When magnesium mercury zinc telluride (MgHgZn3Te5) [R3m] is calculated with PBE+D3, the calculated lowest direct bandgap is 0.536 eV.

We ran GGA-PBEsol on Ba2ZrTiO6 [P4/mmm] (+1.5% uniaxial strain along [110]) and found that its calculated lowest direct bandgap is 1.927 eV.

Experiment gives unstrained Cs3Sb (alloy, Fd-3m) a band gap of 1.6 eV (300 K). We ran GW (G₀W₀@PBEsol) on cubic Cs3Sb (+2.4% axial strain in the [110] direction) and found that its calculated lowest direct bandgap is 1.926 eV.

When hafnium zirconium titanium sulfide (HfZr2TiS8) [Amm2] is calculated with HSEsol, the calculated lowest direct bandgap is 1.990 eV.

When lead cadmium sulfide (PbCdS2) [P3m1] is calculated with GGA-PBEsol, the calculated lowest direct bandgap is 1.810 eV.

We ran HSE06 on La2NiZnO6 [R-3] and found that its calculated lowest direct bandgap is 2.514 eV.

We ran GW (G₀W₀@PBE) on CdZnSeTe [P3m1] and found that its calculated lowest direct bandgap is 1.311 eV.

We ran GGA-PBEsol on barium tin hafnium oxide (BaSnHf2O6) [P4/mmm] and found that its calculated lowest direct bandgap is 3.126 eV.

We ran PBE+D3 on GaBNP [P-6m2] (at the lattice parameters of AlBNP) and found that its calculated lowest direct bandgap is 0.500 eV.

When HfGeSi2O8 [P3m1] is calculated with AM05, the calculated lowest direct bandgap is 4.559 eV.

Experimentally, Al0.75Ga0.25N (alloy, wurtzite, P63mc) has a band gap of 5.25 eV (film, 300 K, deep-UV photoluminescence). When gallium aluminum nitride (GaAl3N4) [P3m1] (+1.6% axial strain along [0001] at fixed cross-section) is calculated with LAK, the calculated lowest direct bandgap is 4.016 eV.

As measured, unstrained WS2 (P63/mmc) has a smallest direct gap of 1.97 eV (spectroscopic ellipsometry). When tungsten sulfide (WS2) [P6_3/mmc] (biaxially strained by +1.6% in the (0001) plane) is calculated with PBE+D3(BJ), the calculated lowest direct bandgap is 1.626 eV.

We ran revPBE on yttrium indium gallium nitride (Y3In2GaN6) [P4mm] and found that its calculated lowest direct bandgap is 0.509 eV.

When NaMgHBr2 [Pmmm] (at 2 GPa) is calculated with HSE06@PBE, the calculated lowest direct bandgap is 5.245 eV.

We ran HSE06@PBE on tin zinc oxide (Sn2ZnO3) [C2/m] (biaxially strained by +2% in the (001) plane) and found that its calculated lowest direct bandgap is 2.411 eV.

When PbSiC2 [P3m1] is calculated with HSE06@PBE, the calculated lowest direct bandgap is 1.544 eV.

We ran r²SCAN+D3(BJ) on tin platinum selenide (SnPtSe4) [P2/m] and found that its calculated lowest direct bandgap is 0.884 eV.

We ran GGA-PBEsol on RbSbF6 [R-3] (on the lattice of CsSbF6) and found that its calculated lowest direct bandgap is 4.925 eV.

When In2ScGaO6 [R3] (-1.6% uniaxial strain along [11-20]) is calculated with optB88-vdW, the calculated lowest direct bandgap is 2.249 eV.

Measurements on unstrained SiC (3C, F-43m) find a smallest direct gap of 6.0 eV (298 K). When 3C-SiC [F-43m] (+1% biaxial strain in the (111) plane) is calculated with HSE06, the calculated lowest direct bandgap is 5.656 eV.

We ran HSE06@PBE on Mg3ZnCd2S3Se3 [Cm] and found that its calculated lowest direct bandgap is 2.653 eV.

When Na6SiWO8 [P2] (biaxially strained by -1% in the (100) plane) is calculated with r²SCAN0, the calculated lowest direct bandgap is 5.575 eV.

We ran r²SCAN on Cd2AsI [P3m1] and found that its calculated lowest direct bandgap is 0.147 eV.

When a sheet of In5GaTe4Se2 is calculated with HSE06, the calculated lowest direct bandgap is 2.460 eV.